lanthanum hexaboride (LaB₆) in Pm-3m, cubic
functional: optB86b-vdW
incompressibility: 176 GPa
experiment: bulk modulus 173 GPa (CaB6 type)

HoVO4 in I41/amd, on the r2SCAN structure
functional: RPA
incompressibility: 144 GPa
experiment: bulk modulus 143 GPa (powder, high-pressure X-ray diffraction in argon)

AlLiSi₂O₆ in C2/c, monoclinic
functional: AM05
incompressibility: 134 GPa
experiment: bulk modulus 144 GPa (spodumene HT-C2/c)

hausmannite (trimanganese tetroxide)
functional: HSE06, Reuss's bound, as under hydrostatic pressure
incompressibility: 136 GPa
experiment: bulk modulus 137 GPa (hausmannite, powder, isothermal, pressure derivative assumed 4, static compression)

dhcp lanthanum metal
functional: revTPSS
incompressibility: 26 GPa
experiment: bulk modulus 27.9 GPa (α, 298 K)

ferroelectric LiNbO3 in R3c
functional: HSE06+D3
incompressibility: 130 GPa
experiment: bulk modulus 112 GPa

copper(II) metaarsenite (CuAs₂O₄) in P4₂/mbc, tetragonal
functional: HSE06+D3
incompressibility: 41 GPa

olivine-type beryllium aluminum oxide
functional: r²SCAN, Reuss's bound at 300 K
incompressibility: 226 GPa
experiment: bulk modulus 240 GPa (single crystal, aggregate average of measured single-crystal elastic constants)

Ta in Im-3m
functional: PET-OMAD, Reuss's bound at 300 K, on a structure that the potential relaxed and DFT didn't
incompressibility: 174 GPa
experiment: bulk modulus 200 GPa (bcc)

CsCl-type AgLa in Pm-3m, cubic
functional: BLYP
incompressibility: 46 GPa
experiment: bulk modulus 48.9 GPa (270 K, from measured elastic constants)

BaMnF4 in Cmc21
functional: SCAN, Reuss's bound, as under hydrostatic pressure
incompressibility: 54 GPa

CuH in P63mc
functional: B3LYP
incompressibility: 89 GPa
experiment: bulk modulus 72.5 GPa (298 K, DAC XRD compression)

m-zirconium oxide
functional: SCAN, Reuss's bound, as under hydrostatic pressure
incompressibility: 174 GPa
experiment: bulk modulus 210 GPa (ZrO2 type, 7-coordinated)

tetragonal titanium dodecaberyllide
functional: PET-OMAD, Reuss's bound at 300 K, on a structure that the potential relaxed and DFT didn't
incompressibility: 115 GPa
experiment: bulk modulus 117 GPa

antigorite (Mg₄₈Si₃₄O₁₄₇H₆₂)
functional: B3LYP, Reuss's bound, as under hydrostatic pressure
incompressibility: 47 GPa

neodymium scandium oxide (NdScO₃) in Pnma, orthorhombic
functional: RPBE
incompressibility: 146 GPa